{"compound": "Cu4Zn5", "space_group": "I4/mmm", "method": "r²SCAN", "unit cell dimension a [angstrom]": 8.150, "length of lattice vector c [angstrom]": 3.439, "crystal density [g/cm^3]": 8.449, "mean nearest-neighbour distance [angstrom]": 2.556}
{"compound": "GeRhF6", "space_group": "No. 148", "method": "GGA-PBEsol", "cell volume per atom [Å³ per atom]": 12.4}
{"compound": "CrPd3", "space_group": "I4/mmm", "system": "at 2.5 GPa", "method": "PBEsol+DMFT", "largest long-lived d-shell local moment in the paramagnetic state [μ_B]": 4.214, "maximum short-time (τ = 0) d-shell moment [μ_B]": 4.322}
{"compound": "Ne", "space_group": "No. 229", "method": "DFT-LDA", "cell volume per atom [Å³ per atom]": 14.6}
{"compound": "ordered K0.5Na0.5SrCl3", "space_group": "No. 146", "method": "r²SCAN", "remark": "doubtful", "directionally averaged hole effective mass (harmonic mean) [m_0]": 1.775}
{"compound": "Hf5IrGa2", "space_group": "No. 139", "method": "GGA-PBEsol", "DOS within ~0.2 eV of E_F [states/eV per atom]": 0.734, "Voigt–Reuss–Hill shear modulus [GPa]": 52.48, "E_VRH [GPa]": 139.8, "C11 [GPa]": 215.7, "C12 [GPa]": 106.7, "C13 [GPa]": 112.6}
{"compound": "L12 PdCu3", "space_group": "Pm-3m", "method": "PET-MAD-S 1.6 (machine-learned potential)", "enthalpy of formation [eV per atom]": -0.10}
{"compound": "NbMn8Ni3", "space_group": "No. 156", "method": "N12", "magnetic moment per atom [Bohr magnetons per atom]": 0.02}
{"compound": "In3GaN2As2", "space_group": "Pmm2", "method": "HSEsol", "DOS within ~0.2 eV of E_F [states/eV per atom]": 0.090}
{"compound": "Ta", "space_group": "No. 223", "observed": "Ta (P-421m): volume 18.41 Å³/atom (diffraction)", "method": "EAM (force field)", "cell volume per atom [Å³ per atom]": 18.3}
{"compound": "full-Heusler VFe2Al", "system": "+0.5% isotropic strain within the (001) plane", "method": "PET-OMat-S (machine-learned potential)", "frequency of the lowest Γ-point optical mode (negative values denote imaginary frequencies) [cm^-1]": 230.8}
{"compound": "double perovskite La2ZnPtO6", "method": "MACE-MPA-0 (machine-learned potential)", "cell volume per atom [Å³ per atom]": 13.1}
{"compound": "Nb7Co", "space_group": "No. 229", "method": "HISS", "DOS within ~0.2 eV of E_F [states/eV per atom]": 0.756, "spin polarization near the Fermi level [%]": -35.02, "largest on-site spin moment [μ_B]": 1.855}
{"compound": "ordered Sn0.5Ge0.5", "space_group": "No. 38", "system": "[100] axis strained by -1.5%, remaining dimensions unchanged", "method": "GFN1-xTB (tight binding)", "energy difference ΔE with respect to the unstrained lattice [meV per atom]": 1.751, "longitudinal stress in uniaxial tension (+) or compression (−) [GPa]": -1.802}
{"compound": "Mg3TaO4", "space_group": "No. 65", "method": "revTPSS", "DOS within ~0.4 eV of E_F [states/eV per atom]": 0.304}
{"compound": "TiNb2", "space_group": "No. 63", "system": "+1% isotropic strain within the (100) plane", "method": "HSE", "computed band gap E_g [eV]": 0.00}